Computed values

Within r²SCAN, a (0 1 0)-oriented surface of beryllium cobalt nitride BeCo2N2 (Pm, no. 6) is found to have an ionization energy of 4.66 eV.
Within r²SCAN, the scandium sulfide ScS (P-6m2, no. 187) is found to have a volume of 17.9 Å³/atom. Experiment gives ScS (Fm-3m) a volume of 17.23 Å³/atom (diffraction).